Calculated properties

We ran DFT-PBEsol on NbZrCN in R3m and found that its volume is 11.5 Å3/atom.
We ran SOGGA on InGa3P2Sb2 in R3m and found that its volume is 25.2 Å3/atom.
When Y2ZrInO in P4/mmm is calculated with mBEEF, the volume is 20.7 Å3/atom.
We ran PET-OMAD-S (machine-learned potential) on MoNi3 in Pm-3n and found that its volume is 11.7 Å3/atom. As measured, MoNi3 (Pmmn) has a volume of 11.90 Å³/atom (diffraction).
We ran PET-MAD-S 1.6+D3(BJ) (machine-learned potential) on Ba2Ag5BiSe2S4 in C2/m and found that its volume is 24.0 Å3/atom.
We ran DFT-HSE06 on Ba2AuCu in R3m ([1-100] axis strained uniaxially by -2.4%) and found that its volume is 38.8 Å3/atom.
We ran r2SCAN+rVV10 on Zr3TeS3Se2 in Cm and found that its volume is 25.7 Å3/atom.
We ran MACE-MPA-0 (machine-learned potential) on RuPd5 in P-62m ([11-20] axis strained uniaxially by +3%) and found that its volume is 15.3 Å3/atom.
We ran DFT-PBEsol on MgZn2In2Se6 in P1 and found that its volume is 25.8 Å3/atom.
We ran MS-B86bl on platinum diselenide in Fd-3m and found that its volume is 24.4 Å3/atom. In the lab, PtSe2 (P-3m1) shows a volume of 20.18 Å³/atom (diffraction).
We ran r2SCAN+SOC on NbPtCu4 in F-43m and found that its volume is 12.8 Å3/atom.
When PdSi in Pm-3m is calculated with DFT-r2SCAN, the volume is 14.0 Å3/atom. In the lab, PdSi (Pnma) shows a volume of 14.51 Å³/atom (diffraction).